Computed values

Formula	Space group	experiment	Functional	Remark	Result
c-Zr3N4	I-43d	-	r²SCAN+rVV10	-	formation energy from the elements -1.84 eV atom⁻¹
rutile zinc difluoride	#136	-	BLYP	the highest polar mode's	frequency of the q = 0 transverse optical mode 333 1/cm
Sn5Ba	#191	Debye temperature = 182 K (roughly, from the low-temperature heat capacity, on a single crystal)	LAK	-	vL 2.65 km/s; shear sound velocity 1.14 km/s; ΘD 98.3 K
RbTiO(PO4) (RTP)	#33	-	MS2	-	shear modulus of a randomly oriented polycrystal 54.8 GPa; E (polycrystalline average) 136 GPa; isotropic Poisson ratio ν 0.243; elastic stiffness constant C11 163 GPa; elastic stiffness constant C12 43.5 GPa; elastic stiffness constant C13 50.3 GPa